Calculated properties

According to MACE-MPA-0 (machine-learned potential), Ag₃BiO₄ (Amm2, orthorhombic) has a cell volume per atom of 16.3 A^3/atom.
At the HSE06 level, Lu₅Cu₄Al (P4/mmm, tetragonal) shows a cell volume per atom of 20.4 A^3/atom.
At the PET-MAD-S 1.6 (machine-learned potential) level, Pd2Al (I4/mcm) shows a cell volume per atom of 14.8 A^3/atom.
At the r²SCAN level, Mo₂V₂C₃ (R3m, rhombohedral) shows a cell volume per atom of 10.5 A^3/atom.
At the OFR2 level, Au₃InBi (P3m1, trigonal) ((0001) biaxial strain, ε = +2%) shows a cell volume per atom of 22.9 A^3/atom.
At the PET-OMat-S (machine-learned potential) level, BaCuTiH6 (F-43m) (-1% uniaxial strain along [111]) shows a cell volume per atom of 12.7 A^3/atom.
When unstrained SrTiO3 (Pm-3m) is measured, the volume is 11.91 Å³/atom (diffraction). At the optB88-vdW level, cubic SrTiO₃ (Pm3̄m, cubic) ((111) biaxial strain, ε = +1.2%) shows a cell volume per atom of 12.4 A^3/atom.
According to PET-OMat-S (machine-learned potential), Sn6CSe2 (C2/m) has a cell volume per atom of 25.6 A^3/atom.